First-principles data

We ran vdW-DF2 on HgNi [Pm-3m, no. 221] (-1.5% (001) biaxial strain) and found that its lowest optical phonon at the zone centre (negative if imaginary) is 122.9 cm⁻¹.
We ran rVV10 on C15 NbCr2 and found that its volume is 14.1 Å³ per atom. In experiments on it, the volume is 14.13 Å³/atom (diffraction).
We ran PBEsol+DMFT on TiCuAl2 [Fm-3m, no. 225] and found that its largest lasting moment of a d shell in the paramagnet is 0.584 μB, its largest instantaneous moment of a d shell is 1.791 μB and its mass enhancement of the quasiparticles is 1.444.
We ran DFT-r2SCAN on tetragonal iron hemiboride (P = 4 GPa) and found that its volume is 9.0 Å³ per atom. As measured, Fe2B (I4/mcm) at ambient pressure has a volume of 9.24 Å³/atom (diffraction).